Formula; Space group; Case; Method; Remark; Result; expt.
stannite CdCu₂SiTe₄; -; +1.6% uniaxial strain parallel to [110]; DFT-PBEsol; -; "lattice parameter along the a axis 6.149 Å; unit-cell edge length c 11.67 Å; volumetric mass density 5.856 g/cm^3; average nearest-neighbor distance 2.587 Å; distance from silicon to the closest atom in its first coordination shell 2.556 Å; maximum first-shell Si–neighbour separation r_max 2.561 Å"; unstrained CdCu2SiTe4 (tetragonal, I-42m): a = 6.073 Å, density 5.8811 g/cm³ (calculated from X-ray cell)
rhombohedral Bi2Se3; R-3m; +1.6% biaxial strain in the (0001) plane; PET-OMAD-S+D3(BJ) (machine-learned potential); -; "elastic strain energy 2.715 meV per atom; average of the two in-plane principal stresses (tension taken as positive) 0.997 GPa"; -
C₆Ta₅W; Cmmm, no. 65; -; PW91; -; computed electronic band gap 0.00 eV; -
CrTe₄W; P6̄m2, no. 187; (0001) biaxial strain, ε = -1.2%; rev-vdW-DF2; -; ε⊥ (normal to the (0001) plane) 0.859 %; -
ordered LiTa₀.₅Nb₀.₅O₃; R3, no. 146; external pressure of 8 GPa; DFT-PBEsol; without LO-TO splitting; highest phonon wavenumber at q = 0 (without LO–TO splitting) 916 cm^-1; -
ordered PbZr₀.₅Hf₀.₅O₃; R3m, no. 160; +1.6% uniaxial deformation along [0001], cell otherwise fixed; HSE06@PBE; doubtful: the step to a band edge, which was taken from another method's bands, may not hold here; computed electronic band gap 4.44 eV; -
Gd2O3; P-3m1; on the lattice of La2O3; LDA+U; -; magnetization M 2.80 μB per atom; -
P₂Pb₂S₇; C2, no. 5; +1% uniaxial strain parallel to [001]; mBJ; -; harmonic mean of the directional hole effective masses 1.533 mₑ; -
ordered GaSe₀.₂₅S₀.₇₅; Pm, no. 6; -; DFT-PBE; doubtful: it relaxed to a cell whose proportions differ from the given one's by over 8%; formation enthalpy -0.57 eV atom⁻¹; -
NiO; F4̄3m, no. 216; -; DFT (LDA); -; cell volume per atom 10.2 Å^3/atom; NiO (Fm-3m): volume 9.08 Å³/atom (diffraction)
CdHgS2; R3m; +0.5% uniaxial strain along [11-20]; DFT-PBE; -; cell volume per atom 26.5 Å^3/atom; -
Co₂IrNi; P4/mmm, no. 123; -; DFT-r2SCAN; not the ground state; "N(E) within ~0.2 eV of EF 0.984 states/eV per atom; ⟨vF⟩ 3.283 10⁵ m/s; spin polarisation near the Fermi level -48.39 %; highest spin moment of any atom 2.006 μ_B"; -
Mo₂N₆NbZr₃; Cm, no. 8; (010) biaxial strain, ε = +1%; r2SCAN+rVV10; -; N(E) within ~0.4 eV of EF 0.244 states/eV per atom; -
KNiPS₄; P4₂/mnm, no. 136; -; DFT-r2SCAN; -; electron effective mass m* 1.04 mₑ; -
Al₂BaO₆Pb; R32, no. 155; -; PET-OMAD-S (machine-learned potential); -; cell volume per atom 11.2 Å^3/atom; -
AlAsS₄; Cmmm, no. 65; -; DFT-PBEsol; -; N(E) within ~0.2 eV of EF 0.490 states/eV per atom; -